DFT results

uraninite (UO₂) / PBE+D3 / U spin magnetic moment ms: 1.66 μ_B [lab value: ordered moment 1.8 μB (for U, neutron diffraction)]
UAs2 [P4/nmm] / HSEsol / U spin magnetic moment ms: 1.90 μ_B [lab value: ordered moment 1.61 μB (for U)]
UAl3 [Pm-3m] / B3LYP / U spin magnetic moment ms: 2.42 μ_B
UB4 [P4/mbm] / BLYP / U spin magnetic moment ms: 1.23 μ_B
U3Si [I4/mcm] / PBE0 / U spin magnetic moment ms: 0.30 μ_B
USi₂ [I4₁/amd, #141] / SCAN / U spin magnetic moment ms: 2.01 μ_B
USi₃ [Pm3̄m, #221] / r2SCAN+D3 / U spin magnetic moment ms: 1.00 μ_B
UB2 [P6/mmm] / revPBE+D3 / U spin magnetic moment ms: 0.00 μ_B
UN [Fm-3m] / AM05 / U spin magnetic moment ms: 0.79 μ_B [lab value: ordered moment 0.75 μB (NaCl type, for U, 0 K, neutron diffraction)]
URu₂Si₂ [I4/mmm, #139] / DFT (LDA) / U spin magnetic moment ms: 1.30 μ_B [lab value: ordered moment 0.03 μB (for U, approximate saturation moment)]